Ag2HgSiS4 (space group Pmn21), -1.5% biaxial strain in the (001) plane by PBE0 → absorption edge at α = 10 μm⁻¹ 3.628 eV, R(589 nm) 18.19 %, index of refraction n for 589 nm light 2.487, absorption index k at 589 nm 0.000, index of refraction n for 193 nm light 2.648, absorption index k at 193 nm 1.298
InB3N4 (space group Amm2), +1.5% biaxial strain in the (010) plane, other dimensions held by TPSS → calculated lowest direct bandgap 0.482 eV
LiGaSTe (space group Cc) by DFT-r2SCAN → volume 24.7 A^3/atom
TeAsI (space group P3m1) by vdW-DF (remark: without LO-TO splitting) → highest phonon wavenumber at q = 0 (without LO–TO splitting) 196 cm^-1
WNi7 (space group P-6m2) by DFT-r2SCAN → VRH shear modulus G 93.64 GPa, Young's modulus E in the Hill approximation 249.6 GPa, elastic stiffness constant C11 396.4 GPa, elastic stiffness constant C12 193.0 GPa, elastic stiffness constant C13 156.1 GPa, elastic stiffness constant C33 435.8 GPa
TiNbCu4Al2 (space group P4/mmm), +2% biaxial strain in the (001) plane by PET-OMat-S (machine-learned potential) → E(ε) − E(0) 4.147 meV/atom, mean biaxial stress (tension positive) 2.380 GPa
ZrCoNiCu (space group Pmmm) by DFT-r2SCAN → E_form -0.18 eV atom⁻¹
SrPb3Po4 (space group Pm-3m) by DFT-r2SCAN → E_form -0.70 eV atom⁻¹
Mg2C3 (space group C2/m) by rSCAN → volume 10.7 A^3/atom
NbVB2 (space group P-1) by rVV10 (remark: doubtful: it includes the strain energy of another functional's geometry) → relative energy vs. Amm2 ordering 19.54 meV/atom
CuAl2O4 (space group Fd-3m), at 6 GPa by PET-OMat-S (machine-learned potential) → volume 9.4 A^3/atom; vs experimental value: CuAl2O4 (Fd-3m) at ambient pressure: volume = 9.33 Å³/atom (diffraction)
ZnAsP (space group I212121) by PET-OMat-S (machine-learned potential) → E_form -0.10 eV atom⁻¹
ordered Hf0.2Ti0.8N (space group I4/mmm), +2.25% uniaxial strain along [110] by DFT-r2SCAN → density of states N(E) averaged over approximately EF ± 0.2 eV 0.423 states/eV per atom, E(ε) − E(0) 7.828 meV/atom, σ (uniaxial, tension positive) 10.63 GPa
ordered Ge0.5Sn0.5Te0.25S0.25Se0.5 (space group Cm), at 1 GPa by DFT-HSE06 → calculated lowest direct bandgap 0.830 eV
Mg2ZnS2Se (space group Cmc21) by MACE-MPA-0 (machine-learned potential) (remark: without LO-TO splitting) → highest phonon wavenumber at q = 0 (without LO–TO splitting) 313 cm^-1
Ag3P11 (space group Cm), +1% biaxial strain in the (100) plane by DFT-r2SCAN → absorption edge at α = 10 μm⁻¹ 2.000 eV, R(589 nm) 37.65 %, index of refraction n for 589 nm light 4.082, absorption index k at 589 nm 0.600, index of refraction n for 193 nm light 1.851, absorption index k at 193 nm 2.130
MnFe8Pt2Pd (space group Amm2) by DFT-r2SCAN (remark: not the ground state) → net magnetic moment μ 2.41 μ_B/atom
PtZr3S6Se2 (space group R-3m) by WC → volume 22.3 A^3/atom
Ag5Ga2 (space group P-1) by PET-OMat-S (machine-learned potential) → volume 17.6 A^3/atom
A15 Zr3Au by PET-OMat-S (machine-learned potential) → volume 21.2 A^3/atom; vs experimental value: volume = 20.64 Å³/atom (diffraction)
Mn2RhSe4 (space group C2/m), spins up-up-down by DFT-PBEsol → net magnetic moment μ 0.24 μ_B/atom
NbMoN2 (space group P-6m2) by GW (G0W0 from PBEsol) → density of states N(E) averaged over approximately EF ± 0.2 eV 0.435 states/eV per atom, ⟨vF⟩ 4.998 10⁵ m/s
Ti3S4Te2 (space group P3m1) by DFT (LDA) → density of states N(E) averaged over approximately EF ± 0.2 eV 0.391 states/eV per atom
Mg3NbAu4 (space group P4/mmm) by BLYP → density of states N(E) averaged over approximately EF ± 0.2 eV 0.458 states/eV per atom